elemental chromium (Im-3m), neutral Cr self-interstitial, 32-atom cell by HSE06 hybrid DFT -> mean density of states in a window of roughly ±0.4 eV centred on E_F 0.480 states/eV per atom
gurimite (barium orthovanadate), Te at the vanadium position, 25% Te by r2SCAN meta-GGA -> lattice constant a 5.869 Å, c-axis lattice parameter 21.23 Å, average distance from the dopant site to its 4 nearest neighbors 1.902 Å, atomic volume change ΔΩ/Ω_0 3.408 %
AgAu2RhSc4 (R-3m), (11-20) facet, 11.8 Å film by DFT (PBEsol) -> mean density of states in a window of roughly ±0.2 eV centred on E_F 0.781 states/eV per atom
Al5Cu3NiCo (P4mm), (1 1 0) facet, 8.2 Å film by HSEsol -> computed electronic band gap 0.00 eV
TiNb5Co6 (Immm) by r2SCAN meta-GGA -> lattice constant a 4.161 Å, unit cell dimension b 6.624 Å, c-axis lattice parameter 11.91 Å, mass per unit volume 8.760 g/cm3, average distance from each atom to its closest neighbor 2.506 Å, mean Co–neighbor distance (13 nearest neighbors) 2.730 Å
Mg3Cd2ZnTe6 (P-4m2), Bi substituting for Te (site 2 of 3), 1 in 24 by SevenNet-0 (machine-learned potential) -> substitutional energy 1.39 eV
Ag3SiTe4 (Pmn21), neutral Si vacancy, 32-atom cell, from the pure elements by HSE06 hybrid DFT (remark: doubtful: it includes the strain energy of another functional's geometry) -> defect formation enthalpy ΔH_f 2.09 eV
VNbS5 (P21/m), sheet, 1 layer by HSE12s+SOC (remark: doubtful: the k-mesh, or the interpolation on it, may be too coarse) -> E_vac − E_F 5.11 eV
In2AgNaTe4 (I-4), Pb at the Ag position, 1 in 4 by HSE06 hybrid DFT -> computed max. energy gap near E_F 1.083 eV, computed electronic gap between occupied and empty levels 0.000 eV
ordered Ga0.5Al0.5P0.875As0.125 (P1), neutral H interstitial, 32-atom cell, from the pure elements by N12 (remark: doubtful: it includes the strain energy of another functional's geometry) -> defect formation enthalpy ΔH_f 1.84 eV
yttrium indate (P63cm), Pb at the In position, 1 in 6 by vdW-DF2 (remark: doubtful) -> computed max. energy gap near E_F 0.855 eV [experiment: undoped YInO3 (P63cm): band gap = 3.8 eV (powder, diffuse reflectance edge)]
TaFr2SCl5 (I4mm) by BEEF-vdW -> computed max. energy gap near E_F 2.426 eV, computed electronic gap between occupied and empty levels 2.426 eV
ordered Cd0.5Zn0.5Se0.5Te0.5 (Cc) by DFT (PBEsol) -> volume 27.8 Å3/atom
Sn3Cu2Au (R-3), (11-20) facet, 3.6 Å film by HSEsol (remark: doubtful: it includes the strain energy of another functional's geometry) -> surface energy 0.72 J/m2
IrAs3 (Im-3), Sb substituting for As, 1 in 24 by optB88-vdW (remark: doubtful: it includes the strain energy of another functional's geometry) -> substitutional energy 0.49 eV
Pd2IrLa3Mg3 (P-62m) by r2SCAN meta-GGA (remark: doubtful: it includes the strain energy of another functional's geometry) -> E_f -0.66 eV per atom
Ca2Pt7CuP3 (I-4m2), neutral Ca vacancy, 26-atom cell by DFT (PBEsol) -> mean density of states in a window of roughly ±0.4 eV centred on E_F 0.476 states/eV per atom
AuHf4GeC2 (Amm2) by DFT-LDA -> computed electronic band gap 0.00 eV
W3B (Cmcm) by DFT (PBEsol) -> mean density of states in a window of roughly ±0.2 eV centred on E_F 0.529 states/eV per atom
GaCa2GeAs (P21/m) by DFT-LDA -> mean density of states in a window of roughly ±0.2 eV centred on E_F 0.164 states/eV per atom
Ce2S3O (Pn-3m) by SevenNet-0 (machine-learned potential) (remark: doubtful: the cell and its end members may not have kept one structure) -> ΔH_mix relative to CeO2 (Fm-3m) and CeS2 (Fm-3m) 282 meV/atom
BiAuCaSe3 (P21/m), (0 0 1) facet, 9.5 Å film by r2SCAN meta-GGA -> computed electronic band gap 0.76 eV
gallium orthoniobate (Pnc2), (0 1 0) facet, 4.7 Å film by optPBE-vdW -> E_vac − E_CBM 5.29 eV
Nb2FeTeS5 (Cm) by PBEsol+DMFT -> largest local d moment surviving at long times in the paramagnet 2.177 Bohr magnetons, maximum equal-time d-shell moment 2.449 Bohr magnetons